DFT results

Task: estimate the PET-OMat-S (machine-learned potential) result for vaterite CaCO3 (Ama2 model) (at 2.5 GPa).
Answer: cell volume per atom 12 A^3/atom
In experiments on CaCO3 (Ama2) at ambient pressure, the volume is 12.51 Å³/atom (293 K, diffraction).

Task: estimate the SevenNet-l3i5 (machine-learned potential) result for Cd5S4Te in I4/m.
Answer: cell volume per atom 23 A^3/atom

Q: What does SevenNet-0 (machine-learned potential) give for FePt3 in P4/mmm (at 3 GPa)?
A: The cell volume per atom is 14 A^3/atom.
As measured, FePt3 (Pm-3m) at ambient pressure has a volume of 14.42 Å³/atom (diffraction).

Q: What does DFT (r2SCAN) give for TiHfO4 in F-43m?
A: The cell volume per atom is 27 A^3/atom.